At the TM level, monoclinic Pb3Sb2O8 in C2/m shows a calculated band-gap energy of 1.99 eV.

According to DFT (PBEsol), orthorhombic Ba3SrNi4O8 in Imm2 (uniaxial strain ε = +1% along [001]) (remark: doubtful: the gap is so narrow that the bands may be inverted) has an average electron effective mass of 1.95 m₀.

At the PBEsol+DMFT level, orthorhombic Ti2Ta2CoAl7 in Imm2 (-0.5% equibiaxial strain in (001)) shows a maximum long-time d-shell magnetic moment in the paramagnetic phase of 0.382 μ_B, a largest instantaneous d-electron local moment of 1.633 μ_B and a quasiparticle mass enhancement 1/Z of 1.268.

At the rVV10 level, monoclinic C2N2O6S2 in C2/c (at p = 4.5 GPa) (remark: doubtful: the cell isn't fully relaxed) shows an atomic volume of 11.1 A^3/atom.

At the PET-OMat-S (machine-learned potential) level, rhombohedral Cd2Cu5S7 in R3m shows a formation energy of -0.25 eV per atom.

According to PET-OMat-S (machine-learned potential), tetragonal VNi4S4 in I-42m (remark: without LO-TO splitting) has a highest optical phonon frequency at Γ of 454 cm^-1.

At the r2SCAN+rVV10 level, hexagonal VInO3 in P63/mmc (keeping the VGaO3 lattice) shows a total magnetic moment per atom of 0.40 μ_B/atom.

According to DFT (r2SCAN), orthorhombic Sr2CuF6 in Cmce (uniaxial strain ε = +0.5% along [100]) has an a-axis length of 16.51 angstrom, a lattice parameter b of 5.711 angstrom, a c lattice constant of 5.709 angstrom, a ρ of 4.352 g/cm³, a nearest-neighbor distance averaged over all atoms of 2.151 angstrom and a shortest center-to-vertex distance in the Cu coordination polyhedron of 1.894 angstrom. In experiments on Sr2CuF6 (Cmce), a = 16.446, b = 5.708, c = 5.708 Å (diffraction, on the paper's own axes). In experiments on unstrained Sr2CuF6 (P-4b2), the density is 4.29 g/cm³ (powder, direct density measurement).

At the SOGGA level, tetragonal Nb5Si3 in I4/mcm (-1.2% equibiaxial strain in (110)) shows a density of states N(E) averaged over approximately EF ± 0.4 eV of 0.427 states/eV per atom.

At the WC level, monoclinic Pb2Cd2SSe3 in Cm shows a harmonic mean of the directional hole effective masses of 0.444 m₀.

At the hybrid DFT (HSE06) level, SnSi7C2 in Cm (+1.6% biaxial strain in the (001) plane, other dimensions held) (remark: doubtful) shows a calculated lowest direct bandgap of 0.834 eV.

According to TPSS, cubic TiMnCo4 in F-43m (remark: doubtful) has a total magnetic moment per atom of 1.41 μ_B/atom.

At the hybrid DFT (HSE06) level, trigonal Ti3SbO2 in P-3m1 (at p = 9 GPa) shows an atomic volume of 12.1 A^3/atom.

At the hybrid DFT (HSE06) level, tetragonal BaBiSe2F in P4/nmm (uniaxial strain ε = +1% along [110]) shows an average electron effective mass of 0.15 m₀.

At the HSE06+D3 level, NbS3-I in P-1 (-1.6% equibiaxial strain in (001)) shows a maximum distance from S to its first-shell neighbors of 2.617 angstrom and a strain along the (001) plane normal of 0.993 %.

At the DFT (r2SCAN) level, monoclinic CdHg3Mg4S2Se6 in Cm (uniaxial strain ε = +2% along [010]) shows an atomic volume of 27.1 A^3/atom.